* CdLaPd2 [R-3m, No. 166]: r²SCAN density of states within about 0.2 eV of the Fermi energy 0.484 states/eV per atom, mean carrier speed at the Fermi energy 5.405 10⁵ m/s
* FeMg6Ge2 [P-62m, No. 189], under biaxial strain of -4.5% in the (11-20) plane: r²SCAN average volume per atom 17.6 Å³ per atom
* GeSnC [I-4m2, No. 119]: PET-OMAD-S (machine-learned potential) ΔEf 0.65 eV atom⁻¹
* KTaO3 [Pm-3m], +2% biaxial strain in the (110) plane, other dimensions held: HSE06 computed minimum direct band gap 3.978 eV, energy relative to the unstrained structure 14.99 meV per atom, ⟨σ∥⟩ (tension positive) 9.307 GPa [measured: unstrained KTaO3 (Pm-3m): smallest direct gap 4.35 eV (single crystal, spectroscopic ellipsometry)]
* MgBi4O8 [P-1, No. 2]: r²SCAN ΔEf -1.42 eV atom⁻¹
* CsRbCu2SSe [Amm2]: PBEsol computed energy gap 1.43 eV
* Co2NiIrAl4 [Pmm2, No. 25]: optB88-vdW computed energy gap 0.00 eV
* U2CoS5 [C2/c], +1.5% biaxial strain in the (001) plane: PBEsol average volume per atom 17.8 Å³ per atom